Calculated properties

In experiments on CsSrF3 (Pm-3m), a = 4.75 Å. Calculations on CsSrF3 in Pm-3m with LDA yield a density of 4.574 g/cm^3, a ⟨d<sub>NN</sub>⟩ of 2.519 angstrom, a lattice constant a of 4.653 angstrom and a mean Sr-site bond distance (CN = 6) of 2.327 angstrom.